{"compound": "NbTiN2", "space_group": "P4/mmm, no. 123", "method": "r²SCAN", "mean atomic volume [Å³/atom]": 10.2}
{"compound": "Föppl-structure Li2O2", "measured": "volume 8.47 Å³/atom (diffraction)", "method": "r2SCAN+rVV10", "mean atomic volume [Å³/atom]": 7.9}
{"compound": "Pb3Co2La9", "space_group": "P-3m1, no. 164", "method": "r²SCAN", "mean atomic volume [Å³/atom]": 31.1}
{"compound": "Bi14CrO24", "space_group": "P1", "method": "r²SCAN", "mean atomic volume [Å³/atom]": 16.8}
{"compound": "Mg2AlO5B", "space_group": "Pbam, no. 55", "system": "non-spin-polarized", "method": "r²SCAN", "mean atomic volume [Å³/atom]": 9.0}
{"compound": "Sr2(O2)F2", "space_group": "C2/m", "method": "r²SCAN", "mean atomic volume [Å³/atom]": 15.5}
{"compound": "Sc2Ge3O9", "space_group": "P63/mcm, no. 193", "method": "r²SCAN", "mean atomic volume [Å³/atom]": 13.0}
{"compound": "HfCo2B2", "space_group": "I4/mmm", "method": "r²SCAN", "mean atomic volume [Å³/atom]": 10.0}
{"compound": "D03 GaFe3", "space_group": "Fm-3m, no. 225", "measured": "GaFe3 (Pm-3m): volume 12.45 Å³/atom (diffraction)", "method": "r²SCAN", "mean atomic volume [Å³/atom]": 12.2}
{"compound": "Ga3Ti10Sb3", "space_group": "P-62m, no. 189", "method": "r²SCAN", "mean atomic volume [Å³/atom]": 17.5}
{"compound": "La2SbH3", "space_group": "P-3m1, no. 164", "method": "HSEsol", "mean atomic volume [Å³/atom]": 17.9}
{"compound": "Zr2AuZn", "space_group": "Pmmn", "method": "r²SCAN", "mean atomic volume [Å³/atom]": 19.3}
{"compound": "3R-NbSe2", "space_group": "R3m", "system": "no spin", "measured": "NbSe2 (R3m): volume 21.62 Å³/atom (diffraction)", "method": "r2SCAN+rVV10", "mean atomic volume [Å³/atom]": 22.2}
{"compound": "Ga4Pt4Rb", "space_group": "I4/m, no. 87", "method": "r²SCAN", "mean atomic volume [Å³/atom]": 20.1}
{"compound": "Ca7PtSn16O32", "space_group": "P1", "method": "r²SCAN", "mean atomic volume [Å³/atom]": 15.3}
{"compound": "Hg7Cd8OsTe8Se8", "space_group": "P1", "method": "r2SCAN+rVV10", "mean atomic volume [Å³/atom]": 30.9}